the learned potential PET-MAD, at its own relaxed structure and not DFT's run on K3CuF5 (C2/c) finished: volume in a learned potential, at its own relaxed structure = 16.95 Å³ per atom, formation energy in a learned potential, at its own relaxed structures = -2.542 eV per atom, energy above rivals in a learned potential, at its own relaxed structures = 79 meV per atom
the learned potential PET-MAD, at its own relaxed structure and not DFT's run on Th-Rh-Bi compound Th₂RhBi₂ (Pn3̄m, cubic) finished: volume in a learned potential, at its own relaxed structure = 30.32 Å³ per atom, formation energy in a learned potential, at its own relaxed structures = -0.833 eV per atom, energy above rivals in a learned potential, at its own relaxed structures = 66 meV per atom
the learned potential PET-MAD, at its own relaxed structure and not DFT's run on YBeBO₄ (I4̄, tetragonal) finished: volume in a learned potential, at its own relaxed structure = 9.60 Å³ per atom, formation energy in a learned potential, at its own relaxed structures = -3.151 eV per atom, energy above rivals in a learned potential, at its own relaxed structures = 119 meV per atom
the learned potential PET-OMATPES, at its own relaxed structure and not DFT's run on ThV₂O₇ (thorium vanadium oxide) (I4/mmm, tetragonal) finished: volume in a learned potential, at its own relaxed structure = 12.01 Å³ per atom, formation energy in a learned potential, at its own relaxed structures = -2.856 eV per atom, energy above rivals in a learned potential, at its own relaxed structures = 123 meV per atom; vs lab value: ThV2O7 (Pna21): volume = 14.23 Å³/atom (293 K, diffraction)
the learned potential PET-OMATPES, at its own relaxed structure and not DFT's run on YMnV2O6 (Pmc21) finished: volume in a learned potential, at its own relaxed structure = 10.58 Å³ per atom, formation energy in a learned potential, at its own relaxed structures = -2.835 eV per atom, energy above rivals in a learned potential, at its own relaxed structures = 18 meV per atom
the learned potential PET-OMATPES, at its own relaxed structure and not DFT's run on U₂SiBiN (P4/nmm, tetragonal) finished: volume in a learned potential, at its own relaxed structure = 22.11 Å³ per atom, formation energy in a learned potential, at its own relaxed structures = -0.802 eV per atom, energy above rivals in a learned potential, at its own relaxed structures = 111 meV per atom
the learned potential PET-OMat, at its own relaxed structure and not DFT's run on TbLu₂N₂F₃ (R3̄m, rhombohedral) finished: volume in a learned potential, at its own relaxed structure = 13.65 Å³ per atom, formation energy in a learned potential, at its own relaxed structures = -2.820 eV per atom, energy above rivals in a learned potential, at its own relaxed structures = 185 meV per atom
the learned potential PET-OMATPES, at its own relaxed structure and not DFT's run on Y-Ni-Cd compound Y₆NiCd₂ (Immm, orthorhombic) finished: volume in a learned potential, at its own relaxed structure = 27.56 Å³ per atom, formation energy in a learned potential, at its own relaxed structures = -0.255 eV per atom, energy above rivals in a learned potential, at its own relaxed structures = 58 meV per atom
the learned potential PET-OMATPES, at its own relaxed structure and not DFT's run on Ti4Ni6Si5 (I4/mmm) finished: volume in a learned potential, at its own relaxed structure = 12.60 Å³ per atom, formation energy in a learned potential, at its own relaxed structures = -0.675 eV per atom, energy above rivals in a learned potential, at its own relaxed structures = 115 meV per atom
the learned potential PET-OMATPES, at its own relaxed structure and not DFT's run on NiMnTe (nickel manganese telluride) (P4/nmm, tetragonal) finished: volume in a learned potential, at its own relaxed structure = 17.67 Å³ per atom, formation energy in a learned potential, at its own relaxed structures = -0.249 eV per atom, energy above rivals in a learned potential, at its own relaxed structures = 178 meV per atom
the learned potential PET-MAD, at its own relaxed structure and not DFT's run on CsCaNbO4 (I-4) finished: volume in a learned potential, at its own relaxed structure = 23.58 Å³ per atom, formation energy in a learned potential, at its own relaxed structures = -2.805 eV per atom, energy above rivals in a learned potential, at its own relaxed structures = 102 meV per atom
the learned potential PET-OMat, at its own relaxed structure and not DFT's run on NdBiSb2 (Pmmn) finished: volume in a learned potential, at its own relaxed structure = 31.08 Å³ per atom, formation energy in a learned potential, at its own relaxed structures = -0.550 eV per atom, energy above rivals in a learned potential, at its own relaxed structures = 50 meV per atom
the learned potential PET-OMATPES, at its own relaxed structure and not DFT's run on U₅CAs₃ (P6₃/mcm, hexagonal) finished: volume in a learned potential, at its own relaxed structure = 21.49 Å³ per atom, formation energy in a learned potential, at its own relaxed structures = -0.760 eV per atom, energy above rivals in a learned potential, at its own relaxed structures = 102 meV per atom
the learned potential PET-MAD, at its own relaxed structure and not DFT's run on ZnGa₂O₄ (zinc gallium oxide) (I4̄, tetragonal) finished: volume in a learned potential, at its own relaxed structure = 12.86 Å³ per atom, formation energy in a learned potential, at its own relaxed structures = -1.889 eV per atom, energy above rivals in a learned potential, at its own relaxed structures = 134 meV per atom
the learned potential PET-MAD, at its own relaxed structure and not DFT's run on RbLaTi2O6 (Amm2) finished: volume in a learned potential, at its own relaxed structure = 12.23 Å³ per atom, formation energy in a learned potential, at its own relaxed structures = -3.321 eV per atom, energy above rivals in a learned potential, at its own relaxed structures = 6 meV per atom
the learned potential PET-OMATPES, at its own relaxed structure and not DFT's run on SrUV₂O₆ (strontium uranium vanadium oxide) (Pmn2₁, orthorhombic) finished: volume in a learned potential, at its own relaxed structure = 11.84 Å³ per atom, formation energy in a learned potential, at its own relaxed structures = -3.052 eV per atom, energy above rivals in a learned potential, at its own relaxed structures = 17 meV per atom
the learned potential PET-OMATPES, at its own relaxed structure and not DFT's run on Bi2Mn3O8F2 (C2/m) finished: volume in a learned potential, at its own relaxed structure = 12.70 Å³ per atom, formation energy in a learned potential, at its own relaxed structures = -1.952 eV per atom, energy above rivals in a learned potential, at its own relaxed structures = 35 meV per atom
the learned potential PET-OMATPES, at its own relaxed structure and not DFT's run on Zr7V2Fe2Al8 (Amm2) finished: volume in a learned potential, at its own relaxed structure = 17.54 Å³ per atom, formation energy in a learned potential, at its own relaxed structures = -0.397 eV per atom, energy above rivals in a learned potential, at its own relaxed structures = 66 meV per atom
the learned potential PET-MAD, at its own relaxed structure and not DFT's run on Cu₃MgSe₃ (copper magnesium selenide) (R3̄, rhombohedral) finished: volume in a learned potential, at its own relaxed structure = 18.60 Å³ per atom, formation energy in a learned potential, at its own relaxed structures = -0.496 eV per atom, energy above rivals in a learned potential, at its own relaxed structures = 63 meV per atom
the learned potential PET-MAD, at its own relaxed structure and not DFT's run on Cu₄Sc₃Zr₂S₁₀ (copper scandium zirconium sulfide) (Cm, monoclinic) finished: volume in a learned potential, at its own relaxed structure = 19.23 Å³ per atom, formation energy in a learned potential, at its own relaxed structures = -1.483 eV per atom, energy above rivals in a learned potential, at its own relaxed structures = 52 meV per atom
the learned potential PET-OMATPES, at its own relaxed structure and not DFT's run on Cs₂V₃F₁₃ (cesium vanadium fluoride) (I4mm, tetragonal) finished: volume in a learned potential, at its own relaxed structure = 16.86 Å³ per atom, formation energy in a learned potential, at its own relaxed structures = -3.117 eV per atom, energy above rivals in a learned potential, at its own relaxed structures = 74 meV per atom
the learned potential PET-OMATPES, at its own relaxed structure and not DFT's run on BaFeAs (P4/nmm) finished: volume in a learned potential, at its own relaxed structure = 24.82 Å³ per atom, formation energy in a learned potential, at its own relaxed structures = -0.559 eV per atom, energy above rivals in a learned potential, at its own relaxed structures = 340 meV per atom
the learned potential PET-OMATPES, at its own relaxed structure and not DFT's run on Sr₂CoZr₂O₇ (strontium cobalt zirconium oxide) (Cmcm, orthorhombic) finished: volume in a learned potential, at its own relaxed structure = 15.15 Å³ per atom, formation energy in a learned potential, at its own relaxed structures = -3.080 eV per atom, energy above rivals in a learned potential, at its own relaxed structures = 107 meV per atom
the learned potential PET-MAD, at its own relaxed structure and not DFT's run on ScRhF8 (Cccm) finished: volume in a learned potential, at its own relaxed structure = 13.09 Å³ per atom, formation energy in a learned potential, at its own relaxed structures = -2.524 eV per atom, energy above rivals in a learned potential, at its own relaxed structures = 57 meV per atom
the learned potential PET-OMATPES, at its own relaxed structure and not DFT's run on TlAgCoWO₆ (P3, trigonal) finished: volume in a learned potential, at its own relaxed structure = 12.21 Å³ per atom, formation energy in a learned potential, at its own relaxed structures = -1.265 eV per atom, energy above rivals in a learned potential, at its own relaxed structures = 215 meV per atom
the learned potential PET-MAD, at its own relaxed structure and not DFT's run on Cu₂PO₄F (C2/c, monoclinic) finished: volume in a learned potential, at its own relaxed structure = 11.39 Å³ per atom, formation energy in a learned potential, at its own relaxed structures = -1.567 eV per atom, energy above rivals in a learned potential, at its own relaxed structures = 48 meV per atom
the learned potential PET-MAD, at its own relaxed structure and not DFT's run on TlAsO₃ (R3̄, rhombohedral) finished: volume in a learned potential, at its own relaxed structure = 19.02 Å³ per atom, formation energy in a learned potential, at its own relaxed structures = -1.219 eV per atom, energy above rivals in a learned potential, at its own relaxed structures = 42 meV per atom
the learned potential PET-OMATPES, at its own relaxed structure and not DFT's run on Cu₂MnSc₂S₅ (copper manganese scandium sulfide) (P1, triclinic) finished: volume in a learned potential, at its own relaxed structure = 18.70 Å³ per atom, formation energy in a learned potential, at its own relaxed structures = -1.373 eV per atom, energy above rivals in a learned potential, at its own relaxed structures = 30 meV per atom
the learned potential PET-MAD, at its own relaxed structure and not DFT's run on Ca₂Ru₆Si₅ (calcium ruthenium silicide) (I4/mmm, tetragonal) finished: volume in a learned potential, at its own relaxed structure = 16.18 Å³ per atom, formation energy in a learned potential, at its own relaxed structures = -0.580 eV per atom, energy above rivals in a learned potential, at its own relaxed structures = 112 meV per atom
the learned potential PET-OMATPES, at its own relaxed structure and not DFT's run on ordered K₀.₅Na₀.₅BaFeO₃ (P3̄m1, trigonal) finished: volume in a learned potential, at its own relaxed structure = 17.66 Å³ per atom, formation energy in a learned potential, at its own relaxed structures = -1.944 eV per atom, energy above rivals in a learned potential, at its own relaxed structures = 187 meV per atom
the learned potential PET-MAD, at its own relaxed structure and not DFT's run on Zr-Ti-Ru compound ZrTi₂Ru (P4/nmm, tetragonal) finished: volume in a learned potential, at its own relaxed structure = 17.52 Å³ per atom, formation energy in a learned potential, at its own relaxed structures = -0.442 eV per atom, energy above rivals in a learned potential, at its own relaxed structures = 14 meV per atom
the learned potential PET-OMat, at its own relaxed structure and not DFT's run on Rb₂Dy₄O₇ (rubidium dysprosium oxide) (P3̄1m, trigonal) finished: volume in a learned potential, at its own relaxed structure = 18.14 Å³ per atom, formation energy in a learned potential, at its own relaxed structures = -2.975 eV per atom, energy above rivals in a learned potential, at its own relaxed structures = 70 meV per atom